Computed values

## MgSrPdAg (R3m)
r²SCAN+D3(BJ) results
atomic volume: 23.9 Å³/atom

## Hg₂Cd₃S₅ (R3m, rhombohedral)
DFT (r2SCAN) results
ρ: 5.818 g/cm^3
mean nearest-neighbour (NN) spacing: 2.551 Å
unit-cell parameter a: 4.175 Å
length of lattice vector c: 50.97 Å
average distance from the Cd site to its 4 nearest neighbors: 2.548 Å

## beta-GaSe (P63/mmc), at 1 GPa
r²SCAN+D3(BJ) results
unit-cell parameter a: 3.732 Å
length of lattice vector c: 15.79 Å
ρ: 5.186 g/cm^3
mean nearest-neighbour (NN) spacing: 2.433 Å
minimum first-shell coordination distance d_min of Ga: 2.419 Å
longest Ga–neighbour distance in the first coordination sphere: 2.447 Å
experiment: GaSe (hexagonal, P63/mmc) at ambient pressure: density 5.03 g/cm³; GaSe (β (GaS type), P63/mmc) at ambient pressure: a = 3.755 Å (β assignment uncertain)

## ilmenite-type ZnSiO3 (R-3)
r²SCAN-L results
atomic volume: 9.1 Å³/atom
experiment: ZnSiO3 (C2/c): volume 11.05 Å³/atom (diffraction)

## Mg2Zn3STe4 (R3m)
r²SCAN+rVV10 results
hole effective mass (harmonic mean over directions): 0.328 mₑ

## BaAgBiSeS2 (Pm)
hybrid DFT (HSE06) results
ρ: 6.022 g/cm^3
mean nearest-neighbour (NN) spacing: 2.770 Å
unit-cell parameter a: 8.756 Å
unit-cell edge length b: 4.216 Å
length of lattice vector c: 9.232 Å
lattice parameter β (conventional cell): 104.9 °

## TiPt2S2Se4 (P3m1)
GFN1-xTB (tight binding) results
remark: doubtful: it relaxed to a cell whose proportions differ from the given one's by over 8%
density of states within about 0.2 eV of the Fermi energy: 1.161 states/eV per atom

## Co₂ZnSn (Fm-3m, cubic), +0.8% biaxial strain in the (110) plane
DFT (PBEsol) results
density of states within about 0.2 eV of the Fermi energy: 0.678 states/eV per atom
mean Fermi velocity ⟨vF⟩: 2.942 10⁵ m/s
spin polarization ratio near the Fermi energy: 32.12 %
largest on-site spin moment: 0.207 μB
strain energy: 1.462 meV per atom
⟨σ∥⟩ (tension positive): 2.256 GPa

## Co2PbGe2 (P-3m1)
PBEsol+DMFT results
maximum dynamically screened moment of a d shell in the paramagnetic state: 0.177 μB
max. instantaneous d moment: 1.374 μB
quasi-particle mass in units of the bare band mass: 1.377

## HfZrMn₄ (F-43m, cubic)
DFT (PBEsol) results
magnetic moment: 0.45 μ_B/atom

## Ca₇LaZn₂ (Amm2, orthorhombic)
SevenNet-0 (machine-learned potential) results
ΔEf: -0.08 eV/atom

## YAu₂ (I4/mmm, tetragonal), on the lattice of HfAu2
DFT (PBEsol) results
calculated VBM–CBM gap: 0.00 eV

## InNiO₂ (C2/m, monoclinic)
PET-OMat-S (machine-learned potential) results
remark: doubtful: it relaxed to a cell whose proportions differ from the given one's by over 8%
highest phonon frequency at q = 0 for the cell used in the calculation: 571.0 1/cm

## AgPbP (R3m, rhombohedral)
hybrid DFT (HSE06) results
ΔEf: 0.20 eV/atom

## KBrF₂ (P6₃/mmc, hexagonal)
hybrid DFT (HSE06) results
calculated VBM–CBM gap: 4.33 eV

## Ta₃Fe (P4/mmm, tetragonal)
DFT (PBEsol) results
magnetic moment: 0.11 μ_B/atom

## CaLaSe₂ (P4/mmm, tetragonal)
DFT (r2SCAN) results
atomic volume: 27.5 Å³/atom

## HfZr2Co3Zn3In3 (Imm2)
PET-OMat-S (machine-learned potential) results
ΔEf: -0.19 eV/atom

## NbIrCo₄ (F-43m, cubic)
LDA (VWN) results
density of states within about 0.2 eV of the Fermi energy: 1.684 states/eV per atom
spin polarization ratio near the Fermi energy: -56.45 %
largest on-site spin moment: 1.336 μB

## CdPtAgAu5 (Immm)
DFT (r2SCAN) results
average distance from Cd to its 12 nearest neighbors: 2.907 Å

## AlSiS (R-3m, rhombohedral), at 4 GPa
PET-OMAD-S+D3(BJ) (machine-learned potential) results
atomic volume: 19.1 Å³/atom

## Y3Si2N3O4 (I-4m2)
DFT (r2SCAN) results
ΔEf: -2.49 eV/atom

## Ge₂SSe (I-42d, tetragonal)
DFT (r2SCAN) results
remark: without LO-TO splitting
ω_max(Γ): 196 1/cm

## HfPtPd₂ (P4/mmm, tetragonal)
BEEF-vdW results
atomic volume: 16.4 Å³/atom